Within MACE-MPA-0+D3(BJ) (machine-learned potential), a free-standing 2D crystal of molybdenum disulfide (MoS2) (bilayer, parallel stacking, S above a hollow site) is found to have an adhesion energy between the two layers of 0.562 J m⁻².
A free-standing 2D crystal of SnSiCS (bilayer, 180° twist, Sn on top of S) was studied in HSE03 (remark: doubtful: the run may have ended in a false, metastable or unconverged electronic or spin state), where its vacuum work function equals 3.27 eV.
GaAlIn4Sb6 (space group No. 156) (1/1 SL) was studied in GGA-PBE, where its volume equals 34.4 Å^3/atom.
Within DFT-LDA, NiCo2Fe (space group No. 123) is found to have a magnetic moment per atom of 1.62 μ_B/atom.
Within PW91, AlGaInAs2Sb (space group No. 25) (1/1 SL) (remark: doubtful: it includes the strain energy of another functional's geometry) is found to have a ΔH_f of -0.26 eV atom⁻¹.
Within GGA-PBEsol, CdMgZn2Se2S2 (space group P3m1) (4 + 4 superlattice) is found to have a theoretical density of 4.412 g cm⁻³, an average nearest-neighbor distance of 2.420 angstrom, an a-axis length of 4.012 angstrom, a c-axis lattice parameter of 26.43 angstrom, an average nearest-neighbor distance around S (CN = 4) of 2.431 angstrom and an average nearest-neighbor distance around Se (CN = 4) of 2.503 angstrom.
Within PBE+D3(BJ), defect chalcopyrite cadmium thiogallate (space group No. 82) is found to have a calculated VBM–CBM gap of 2.12 eV. As measured, it has a band gap of 3.58 eV (300 K).
AgAuPdSn (space group Pmn21) was studied in MACE-MPA-0 (machine-learned potential), where its ΔH_f equals -0.21 eV atom⁻¹.
BaAsP (space group No. 191) (1/1 SL) was studied in DFT-LDA (remark: doubtful: it includes the strain energy of another functional's geometry), where its ΔH_f equals -0.72 eV atom⁻¹.
A free-standing 2D crystal of tungsten diselenide (WSe2) (bilayer, parallel stacking, Se over Se) was studied in HSE, where its electron affinity (EA) equals 3.43 eV.
strontium digermanide (SrGe2) (space group No. 191) was studied in PBE+D3(BJ) (remark: doubtful: it includes the strain energy of another functional's geometry), where its ΔH_f equals -0.48 eV atom⁻¹.
ZnCd3Te2Se2 (space group No. 6) was studied in mBJ, where its CBM effective mass equals 0.18 mₑ.
Within PBE+D3, a free-standing 2D crystal of gallium(II) sulfide (GaS) (bilayer, 180° twist, S on top of S) is found to have a calculated E_g (direct) of 2.443 eV.
ZnMgSrN2 (space group No. 13) (2/2 SL) was studied in GGA-PBE, where its CBM effective mass equals 0.15 mₑ.
A free-standing 2D crystal of GST124 (GeSb2Te4) (180°-twisted bilayer with Te directly above non-interfacial Te) was studied in HSE (remark: doubtful: the step to a band edge, which was taken from another method's bands, may not hold here), where its ionization potential equals 4.19 eV.
Within PBE+D3(BJ), a free-standing 2D crystal of ScSbTe3 (bilayer, 180° twist, Te on top of Te) (remark: doubtful) is found to have an ionization potential of 3.52 eV.
tantalum dioxyfluoride (TaO2F) (space group No. 123) was studied in SevenNet-l3i5 (machine-learned potential), where its ΔH_f equals -2.91 eV atom⁻¹.
Within r²SCAN+D3(BJ), a free-standing 2D crystal of cadmium bromide (CdBr2) (180°-twisted bilayer with Br directly above non-interfacial Br) is found to have an ionization potential of 7.58 eV.
Within DFT-LDA, Li6O2BrCl (space group No. 123) (2/2 SL) (remark: doubtful: it includes the strain energy of another functional's geometry) is found to have a ΔH_f of -2.01 eV atom⁻¹.
Within PBE+D3, a free-standing 2D crystal of Al2CuS4 (bilayer, parallel stacking, S above subsurface S) is found to have an average DOS within approximately ±0.2 eV of the Fermi level of 0.303 states/eV per atom and an adhesion energy between the two layers of 0.769 J m⁻².
Within GGA-PBEsol, MgSO (space group R3m) is found to have an a-axis length of 3.546 angstrom, a c-axis lattice parameter of 11.88 angstrom, a theoretical density of 2.787 g cm⁻³, an average nearest-neighbor distance of 1.878 angstrom and a mean S NN distance of 1.715 angstrom.
Within GGA-PBE, Pd2PtMnFe4 (space group No. 47) (1/1 SL) (remark: doubtful: it includes the strain energy of another functional's geometry) is found to have a ΔH_f of 0.04 eV atom⁻¹.
Cu2NiCo (space group No. 99) was studied in SCAN, where its magnetic moment per atom equals 0.61 μ_B/atom.
NiCuIn (space group P3m1) was studied in RPBE, where its calculated VBM–CBM gap equals 0.00 eV.